Calculated properties

formula  symmetry  case  functional  volume [Å³ per atom]  experiment
Ni4GeSi  P-6m2  -  MACE-MPA-0 (machine-learned potential)  11  -
coesite (silica)  -  -3% (001) biaxial strain  GGA-PBEsol  11  unstrained SiO2 (C2/c): volume 11.39 Å³/atom (diffraction)
Y3Ni8B6  Fmmm, No. 69  -  GGA-PBE  11  -
SrI2  Pnma  +1.5% uniaxial strain along [100]  PET-MAD-S 1.6 (machine-learned potential)  44  unstrained SrI2 (Pnma): volume 42.38 Å³/atom (diffraction)
RhAuCu2Zn4  Pmmm  -  GGA-PBEsol  13  -
PdMnSbBi  P3m1, No. 156  +0.75% (0001) biaxial strain  PET-OMat-S (machine-learned potential)  22  -
Sn2PtS6  P-3m1, No. 164  -  PET-OMat-S+D3(BJ) (machine-learned potential)  21  -
ordered Ga0.5Al0.5As  P3m1, No. 156  -  GGA-PBEsol  23  -